First-principles data

cubic perovskite LiBaF3 by LDA => volume per atom 12.0 Å³ per atom
zinc-blende CdTe in F-43m by r2SCAN => volume per atom 35.3 Å³ per atom [expt.: volume = 34.01 Å³/atom (diffraction)]